Computed values

With HISS, we obtain for NaHSe (space group P21/m) an atomic volume of 19.5 Å^3/atom.
With DFT-r2SCAN, we obtain for Mn2Hf3Si4 (space group C2/m) (under biaxial strain of +2.25% in the (001) plane) an atomic volume of 15.6 Å^3/atom.
Calculations on YLuC3N6 (space group Cm) with PET-OMAD-S (machine-learned potential) yield an atomic volume of 12.1 Å^3/atom.
Experimentally, unstrained C4H8I4Sn (P-421c) has a volume of 19.25 Å³/atom (298 K, diffraction). Calculations on C4H8I4Sn (space group P-421c) (under biaxial strain of +0.5% in the (110) plane) with DFT (LDA) yield an atomic volume of 17.2 Å^3/atom.
In the lab, Ca3GeO (Pm-3m) at ambient pressure shows a volume of 21.14 Å³/atom (diffraction). Calculations on cubic antiperovskite Ca3GeO (at p = 2 GPa) with DFT-r2SCAN yield an atomic volume of 20.4 Å^3/atom.
With DFT-r2SCAN, we obtain for Cu4TeSeS6 (space group P1) an atomic volume of 19.5 Å^3/atom.
With DFT-r2SCAN, we obtain for Ba2SnTe3 (space group C2/c) (+0.75% biaxial strain in the (001) plane) an atomic volume of 41.5 Å^3/atom.
With MS-B86bl, we obtain for Sc4RhAg3 (space group P4/mmm) an atomic volume of 19.2 Å^3/atom.
With EAM (force field), we obtain for PtNi (space group Pmmn) an atomic volume of 12.7 Å^3/atom.
Calculations on AgCd2AlTe4 (space group I-42m) with PBE0 yield an atomic volume of 33.0 Å^3/atom.
With DFT-PBEsol, we obtain for Sc4SiSe2S (space group Fmmm) an atomic volume of 19.0 Å^3/atom.
With DFT-PBEsol, we obtain for LaYAl2O6 (space group Pmma) (ordered Pmma structure with 67% unlike-atom pairs) an atomic volume of 10.5 Å^3/atom.
Measurements on unstrained ScVO4 (I41/amd) find a volume of 11.79 Å³/atom (296 K, diffraction). With DFT-PBEsol, we obtain for scheelite-type ScVO4 (space group I41/a) (+0.5% biaxial strain in the (001) plane) an atomic volume of 10.3 Å^3/atom.
With DFT-PBEsol, we obtain for GaSb (space group Cmcm) an atomic volume of 22.8 Å^3/atom.
With DFT-PBEsol, we obtain for FeRu3Al12 (space group Amm2) (under biaxial strain of -0.75% in the (001) plane) an atomic volume of 16.5 Å^3/atom.
With DFT-PBEsol, we obtain for HfTi3O8 (space group R-3m) an atomic volume of 9.5 Å^3/atom.